formula; space group; system; functional; remark; mean electron mass [m_e]; experiment
Hf1 O4 Ti1; I4_1md; biaxial ε∥ = +0.75%, (001) plane; DFT (PBE); doubtful; 1.38; -
Ag1 B1 P2 S6; -; two-dimensional structure, biaxial strain ε∥ = +0.75%; DFT (PBE); -; 0.67; -
O1 S1 Zr1; P2_13; -; r2SCAN meta-GGA; -; 0.96; -
Lu1 O7 Sc1 Si2; C2; -; mBJ; -; 4.71; -
Ge5SiN8; R-3m; -; DFT (PBEsol); -; 0.40; -
Al4 B1 In1 N6; Cm; -; DFT (PBEsol); -; 0.33; -
HfSnO4; Pmma; -; DFT-LDA; -; 0.78; -
Ba1 Bi1 K1 O6 Ti1; F-43m; at 12 GPa; PBE+U; -; 0.36; -
Hg2 O4 S1; P2/c; (001) biaxial strain, ε∥ = -3%, ε⊥ = 0; vdW-DF2; -; 0.33; -
Ag2 Nb1 O6 Ta1; R3; -; DFT-LDA; -; 0.57; -
MgCd2ZnSe4; Cm; -; vdW-DF-C09; -; 0.10; -
Si; C2/m; uniaxial [100] strain of +3.6%; DFT (PBEsol); doubtful: the gap is so narrow that the bands may be inverted; 0.26; unstrained Si (Fd-3m): electron mass 0.191 mₑ (the transverse mass)